hexagonal P4O10 (R3c): theory against experiment

### Formation energy
| source | value | notes |
|---|---|---|
| HSE06 | -2.03 eV/atom | calculated |
| PBE0 | -2.032 eV/atom | calculated |
| PET-OMATPES (a learned potential that was trained on r²SCAN), at its own relaxed structure and not DFT's | -2.065 eV/atom | calculated |
| LAK | -2.061 eV/atom | calculated |
| revPBE | -1.815 eV/atom | calculated |
| MACE-MPA-0 (a learned potential that was trained on PBE), at its own relaxed structure and not DFT's | -1.886 eV/atom | calculated |
| optB88-vdW | -2.002 eV/atom | calculated |
| PBE | -1.926 eV/atom | calculated |
| r2SCAN | -2.075 eV/atom | calculated |
| RPA, on the r²SCAN+rVV10 structure | -2.05 eV/atom | calculated |
| revPBE+D3 | -1.808 eV/atom | calculated |
| PET-OMat (a learned potential that was trained on PBE), at its own relaxed structure and not DFT's | -1.935 eV/atom | calculated |
| LDA | -2.232 eV/atom | calculated |
| PBEsol | -2.012 eV/atom | calculated |
| measured | -713.2 kcal/mol, or -2.209 eV/atom | formation enthalpy, hexagonal (H form), 298 K |

### Lattice constant c
| source | value | notes |
|---|---|---|
| optB86b-vdW | 13.55 Å | calculated |
| vdW-DF-cx | 13.68 Å | calculated |
| r²SCAN+D3 | 13.41 Å | calculated |
| rev-vdW-DF2 | 13.56 Å | calculated |
| revPBE+D3 | 13.66 Å | calculated |
| BEEF-vdW | 13.84 Å | calculated |
| r2SCAN | 13.55 Å | calculated |
| HSE06+D3 | 13.4 Å | calculated |
| vdW-DF3-opt2 | 13.49 Å | calculated |
| LDA | 13.22 Å | calculated |
| rVV10 | 13.54 Å | calculated |
| PBE0 | 13.86 Å | calculated |
| SCAN | 13.61 Å | calculated |
| r²SCAN+rVV10 | 13.4 Å | calculated |
| measured | 13.3 Å | M-P2O5 (molecular lattice, P4O10 molecules), single crystal, X-ray diffraction |
| measured | 13.5 Å | diffraction |
| measured | 13.35 Å | - |

### Density
| source | value | notes |
|---|---|---|
| r²SCAN+rVV10 | 2.47 g/cm³ | calculated |
| r²SCAN+D4 | 2.44 g/cm³ | calculated |
| measured | 2.3 g/cm³ | H-form |
| measured | 2.28 g/cm³ | hexagonal |

### Cohesive energy
| source | value | notes |
|---|---|---|
| r2SCAN | 5.05 eV/atom | calculated |
| diffusion Monte Carlo, on the r²SCAN+rVV10 structure | 5.01 eV/atom | calculated |
| r²SCAN+rVV10 | 5.15 eV/atom | calculated |
| AFQMC, on the r²SCAN structure | 5.02 eV/atom | calculated |
| RPA, on the r²SCAN+rVV10 structure | 4.76 eV/atom | calculated |
| measured | 4.9512 eV per atom | hexagonal, 0 K |

### Volume
| source | value | notes |
|---|---|---|
| HSE06 | 18.31 Å³/atom | calculated |
| PBE0 | 18.28 Å³/atom | calculated |
| LAK | 13.62 Å³/atom | calculated |
| PBEsol | 18.11 Å³/atom | calculated |
| LDA | 13.45 Å³/atom | calculated |
| revPBE | 22.59 Å³/atom | calculated |
| r2SCAN | 15.92 Å³/atom | calculated |
| r²SCANh | 17.25 Å³/atom | calculated |
| revTPSS | 19.46 Å³/atom | calculated |
| PET-OMATPES (a learned potential that was trained on r²SCAN), at its own relaxed structure and not DFT's | 14.46 Å³/atom | calculated |
| PBE | 19.42 Å³/atom | calculated |
| optB88-vdW | 13.98 Å³/atom | calculated |
| SCAN | 15.22 Å³/atom | calculated |
| RPBE | 21.87 Å³/atom | calculated |
| measured | 14.59 Å³/atom | diffraction |
| measured | 14.48 Å³/atom | diffraction |

### Lattice constant a
| source | value | notes |
|---|---|---|
| r2SCAN | 10.61 Å | calculated |
| optB86b-vdW | 10.04 Å | calculated |
| LAK | 9.941 Å | calculated |
| PBE+D3 | 10.17 Å | calculated |
| optB88-vdW | 10.01 Å | calculated |
| r²SCAN+rVV10 | 9.924 Å | calculated |
| vdW-DF3-opt2 | 10.01 Å | calculated |
| PBE0 | 11.31 Å | calculated |
| AM05 | 11.7 Å | calculated |
| r²SCAN+D4 | 9.991 Å | calculated |
| vdW-DF2 | 10.2 Å | calculated |
| BEEF-vdW | 10.38 Å | calculated |
| LDA | 9.932 Å | calculated |
| rVV10 | 10 Å | calculated |
| measured | 10.29 Å | - |